HSE06@PBE predicts that BaPbSn2O6 (P4/mmm) has a calculated band gap of 2.94 eV.

HSE03 predicts that Cd2 Mg1 Se3 (#4) (uniaxial [010] strain of +0.5%) has a calculated band gap of 1.99 eV.

Measurements on Mg0.5Zn0.5O (alloy) find a band gap of 4.5 eV (film, metastable solid solution). LDA gives MgZnO2 (P3m1) (-3% uniaxial strain along [11-20]) a calculated band gap of 1.67 eV.

r2SCAN gives N2 Pb1 Ti1 (#187) a calculated band gap of 0.00 eV.

HSE06@PBE predicts that K2PbF6 (potassium hexafluoroplumbate) (#225) has a calculated band gap of 5.50 eV.

HSE06 predicts that tetragonal perovskite PTO (+3.6% strain along [001], no Poisson relaxation) has a calculated band gap of 3.35 eV.

As measured, Tl3AsSe3 (R3m) has a band gap of 1.3 eV. PBE0@PBE predicts that Tl3AsSe3 (thallium arsenic selenide) (#160) has a calculated band gap of 1.89 eV.

LDA gives Pb2SiC (Pmm2) (-1.2% uniaxial strain along [001]) a calculated band gap of 0.00 eV.

PBEsol gives Ba2 O6 Ru1 Zr1 (#225) (biaxially strained by -1% in the (001) plane) a calculated band gap of 0.00 eV.

HSE06@PBE gives SnGe3O8 (Cmmm) (+2.4% uniaxial strain along [010], other dimensions held) a calculated band gap of 2.77 eV.

Experimentally, HfO2 (amorphous) has a band gap of 5.7 eV (electron energy loss spectroscopy). GW (G₀W₀@LDA) predicts that HfO2 (hafnia) (#137) has a calculated band gap of 6.50 eV.

AM05 predicts that Hf1 Ni2 Sn2 Zr1 (#160) (biaxially strained by +4.5% in the (11-20) plane) (remark: doubtful: so small a gap may close between the k-points) has a calculated band gap of 0.02 eV.

In experiments on unstrained TaN (ε, hexagonal, P-62m), the band gap is 0 eV (a metal, no gap). PBEsol gives TaN (tantalum nitride) (#109) (biaxially strained by -1% in the (001) plane) a calculated band gap of 0.51 eV.

WC predicts that Fe1 Ni3 (#12) has a calculated band gap of 0.00 eV.

GFN1-xTB (tight binding) predicts that 4H-Ge (P63/mmc) (+2.25% biaxial strain in the (0001) plane) has a calculated band gap of 0.00 eV.

When AlAs (F-43m) is measured, the band gap is 2.1 eV (zinc blende, photoresponse of surface barrier contact). revPBE+SOC predicts that zinc-blende aluminum arsenide has a calculated band gap of 1.42 eV.